First-principles data

Ti5FeCo6 [Immm] was studied in r2SCAN, where its dNN(Ti–Co) equals 2.53 Å and its dNN(Fe–Co) equals 2.55 Å. Within r2SCAN, LaScPt2Zn2 [P-3m1] is found to have an electronic DOS at the Fermi energy of 0.84 per eV per atom. Within r2SCAN+rVV10, C10H14CdN8O2 [P-1] is found to have an effective mass of holes at an angle of 23° to [01−1] of 4.4 mₑ, an effective mass of holes at an angle of 22° to [101] of 5.8 mₑ and an effective mass of holes at an angle of 3° to [1−1−1] of 20 mₑ. Within r2SCAN, MgRhPd6 [P4/mmm] is found to have a ρλ product along the least favorable axis of 17.0 ×10⁻¹⁶ Ω m² and a spin polarization of the current of 15 %. BaMgCu2Si2 [P-3m1] was studied in r2SCAN, where its PDOS(EF) of barium 5d orbitals per eV per atom of Ba equals 0.74, its PDOS(EF) of copper 3d orbitals per eV per atom of Cu equals 0.15 and its PDOS(EF) of silicon 3p orbitals per eV per atom of Si equals 0.74. CaFeSi2O6 [C2/c] was studied in r2SCAN+U, where its shear modulus equals 51.1 GPa, its elastic modulus (E) equals 134 GPa, its lateral contraction ratio ν equals 0.31, its mass density equals 3.64 g cm⁻³, its bulk modulus of elasticity equals 112 GPa and its universal anisotropy factor AU equals 1.3. Experimentally, it has a shear modulus of 61.8 GPa (Brillouin scattering), a density of 3.62 g/cm³ (hedenbergite, monoclinic) and a bulk modulus of 120 GPa (hedenbergite, single crystal, 298 K, adiabatic). C17H18O5 [C2] was studied in r2SCAN+rVV10, where its energy above the convex hull equals 192 meV atom⁻¹, its cohesive energy equals 4.96 eV per atom and its mass density equals 1.41 g cm⁻³. Within HSE06, CsTiS2 [Ama2] is found to have a calculated smallest valence-to-conduction band separation at the same k-point of 2.02 eV. MnGe2O6 [P42/mnm] was studied in r2SCAN+U, where its shear modulus equals 144 GPa, its elastic modulus (E) equals 363 GPa, its lateral contraction ratio ν equals 0.26, its mass density equals 5.87 g cm⁻³, its bulk modulus of elasticity equals 247 GPa and its universal anisotropy factor AU equals 1.3. Within r2SCAN+U, Ba7Ca2Mn3Cr2O20 [C2/m] is found to have a me* of 12.00 mₑ. Within r2SCAN, K2ZnCl2F2 [I4/mmm] is found to have an absolute value of the nuclear quadrupole coupling constant of zinc of 9.85 MHz, a highest NQR transition frequency for Zn of 2.95 MHz, a Vzz at the Cl nucleus of 8.93 ×10²¹ V/m², a Cl quadrupolar asymmetry parameter ηQ of 0.00, an absolute value of the nuclear quadrupole coupling constant of chlorine of 17.6 MHz and a highest NQR transition frequency for Cl of 8.82 MHz. Within r2SCAN, Ti2Rh2In3 [R-3m] is found to have a number of electrons in occupied 5p states per In atom of 2.3 and a DOS-weighted average of E − EF over occupied In 5p states of -3.47 eV.